DFT-LDA gives rhombohedral HgPbNa₂Cl₆ [R3] (-0.75% axial strain in the [11̄00] direction) an energy relative to the unstrained cell of 0.073 meV/atom and a uniaxial stress, positive in tension of -0.129 GPa.
r2SCAN meta-GGA gives monoclinic Nb₂S₅ [C2/m] (remark: doubtful: it relaxed to a cell whose proportions differ from the given one's by over 8%) a hole mass (harmonic mean over directions) of 1.071 m_e, a shear modulus (Hill average) of 9.72 GPa, a Young's modulus (Hill average) of 24.85 GPa, a Poisson's ratio (Hill average) of 0.279 and a longitudinal speed of sound in a polycrystal of 3.334 km/s.
r2SCAN meta-GGA gives tetragonal BeMgGe₂As₄ [I4̄] (lattice parameters set to MgBeSi₂As₄ values) a mean distance to the nearest neighbour of 2.328 Å and a mean distance from the Ge site to its 4 nearest neighbours of 2.414 Å.
MACE-MPA-0 (machine-learned potential) gives Cs4CuAu2Ag [Pmm2] an energy of formation of -0.08 eV/atom.
r2SCAN meta-GGA predicts that TaNbAsP [Pc] has a lowest optical phonon at the zone centre (negative if imaginary) of 118.9 cm⁻¹.
DFT (PBEsol) gives tetragonal PbTiO3 [P4mm] (+2% biaxial strain in the (100) plane) a volume of 13.0 Å³/atom. In the lab, unstrained PbTiO3 (P4mm) shows a volume of 12.62 Å³/atom (298 K, diffraction).
DFT (PBEsol) predicts that orthorhombic Pb₄MgSeTe₄ [Imm2] (lattice parameters set to MgHg₄SeTe₄ values) (remark: without LO-TO splitting) has a top optical phonon of 487 cm-1.
DFT-LDA gives tetragonal Bi₂Fe [I4/mcm] a net moment of 0.69 μB/atom.
HSE06 hybrid DFT predicts that cubic Ru₂TaZr [Fm3̄m] has an energy of formation of -0.65 eV/atom.
r2SCAN meta-GGA predicts that monoclinic La₃K₃S₃TeSe₂ [Cm] has an energy of formation of -2.09 eV/atom.
HSE06 hybrid DFT predicts that tetragonal GaRhV₂ [P4/mmm] (remark: doubtful: it includes the strain energy of another functional's geometry) has an energy of formation of -0.47 eV/atom.
DFT (PBEsol) predicts that monoclinic PbCO₂Cl [C2/m] ((010) biaxial strain, ε_∥ = +2%, ε_⊥ = 0) has a static permittivity of 27.9.
r2SCAN meta-GGA gives cubic CdAgCa₂ [Fm3̄m] an electron-phonon coupling constant λ of 0.363 and an electrons' mean free path at 300 K of 9.059 nm.
DFT-LDA gives tetragonal Cd₄BeS₅ [I4̄] (at 2 gigapascals) a calculated smallest direct gap of 1.419 eV.
r2SCAN+SOC gives rhombohedral molybdenum sesquioxide [R3̄c] (+1% axial strain in the [112̄0] direction) a volume of 10.5 Å³/atom.
WC gives orthorhombic Al₂ScSr [Amm2] a density of states within about 0.2 eV of the Fermi level of 0.669 states/eV per atom and a mean Fermi velocity of 3.029 10⁵ m/s.
PET-OMAD-S (machine-learned potential) gives CsCl-type GaCo (at 9 gigapascals) a volume of 11.0 Å³/atom. When GaCo (Pm-3m) at ambient pressure is measured, the volume is 11.98 Å³/atom (diffraction).
MACE-MPA-0 (machine-learned potential) gives Zr3ScCd4 [I4mm] a shear modulus (Hill average) of 29.18 GPa, a Young's modulus (Hill average) of 75.72 GPa, an elastic constant C11 of 86.26 GPa, an elastic constant C12 of 51.32 GPa, an elastic constant C13 of 50.75 GPa and an elastic constant C33 of 83.58 GPa.
r2SCAN meta-GGA gives CdHgTe2 [Pmn21] a lowest optical phonon at the zone centre (negative if imaginary) of 18.47 cm⁻¹, a mean lattice thermal conductivity at 300 K of 1.135 W/(m K) and a mean lattice thermal conductivity at 300 K with a single isotope of each element of 1.139 W/(m K).
HSE06 hybrid DFT gives Ti2WPt [Fm-3m] a Poisson's ratio (Hill average) of 0.289, a longitudinal speed of sound in a polycrystal of 5.346 km/s, a transverse speed of sound in a polycrystal of 2.910 km/s and an elastic Debye temperature of 389.4 K.
r2SCAN meta-GGA predicts that tetragonal HfLi₄S₄ [I4̄2m] has a calculated band gap of 3.56 eV.
DFT (PBEsol) gives rhombohedral Ga₄CdP₄S [R3m] (remark: without LO-TO splitting) a top optical phonon of 376 cm-1.
HSEsol gives orthorhombic InSr₂Si [Amm2] a density of states within about 0.2 eV of the Fermi level of 0.249 states/eV per atom, a mean Fermi velocity of 5.153 10⁵ m/s, a shear modulus (Hill average) of 29.40 GPa, a Young's modulus (Hill average) of 70.46 GPa, a Poisson's ratio (Hill average) of 0.198 and a longitudinal speed of sound in a polycrystal of 4.292 km/s.
HSE06 hybrid DFT gives rhombohedral MnTi₃Mo₂ [R3̄m] (lattice parameters set to Ta₂Ti₃Mn values) (remark: without LO-TO splitting) a top optical phonon of 390 cm-1.
r2SCAN meta-GGA predicts that tetragonal Pt₂ZrMgSr [I4̄m2] has a density of 8.679 g/cm³, a mean distance to the nearest neighbour of 2.846 Å, a lattice constant a of 4.390 Å, a lattice constant c of 11.78 Å and a mean distance from the Zr site to its 4 nearest neighbours of 2.710 Å.
TM gives Cd4S2TeSe [I-4m2] a volume of 22.5 Å³/atom.
DFT (PBEsol) predicts that trigonal SnGa₂Ni₂ [P3̄m1] (under biaxial strain of -4.5% in the (0001) plane) has a volume of 14.4 Å³/atom.
DFT (PBEsol) gives orthorhombic MoBiN₃ [Cmcm] (under biaxial strain of -1% in the (001) plane) a volume of 14.0 Å³/atom.
DFT (PBEsol) gives cubic cesium alanate [F4̄3m] an energy of formation of -0.20 eV/atom. In the lab, CsAlH4 (phase not stated) shows a formation enthalpy of -165 kJ/mol (298 K).
r2SCAN meta-GGA predicts that tetragonal Pb₂Ba₂P₂O [I4/mmm] has a volume of 28.2 Å³/atom.
rev-vdW-DF2 predicts that orthorhombic IrY₂Si [Amm2] has a calculated band gap of 0.00 eV.
r2SCAN meta-GGA predicts that orthorhombic SnFeAg₂S₄ [Fmm2] has a volume of 22.8 Å³/atom. In experiments on SnFeAg2S4 (I-42m), the volume is 22.57 Å³/atom (diffraction).